| compound | symmetry | case | method | remark | result | experimental value |
|---|---|---|---|---|---|---|
| zinc-blende boron monophosphide | F-43m | - | r2SCAN+D3(BJ) | - | cell volume per atom 11.5 Å^3/atom | volume 11.68 Å³/atom (diffraction) |
| titanium (Ti) | P6/mmm | (0001) in-plane biaxial strain of -1.5%, no out-of-plane cell relaxation | PBEsol | without LO-TO splitting | top zone-centre optical mode 229 1/cm | - |
| YLu3Ni4Sb4 | P-43m | - | PBEsol | - | incompressibility 105 GPa | - |
| alpha-aluminium trifluoride | - | -3% isotropic strain within the (0001) plane | PET-OMat-S (machine-learned potential) | - | cell volume per atom 11.0 Å^3/atom | unstrained AlF3 (R-3c): volume 10.90 Å³/atom (diffraction) |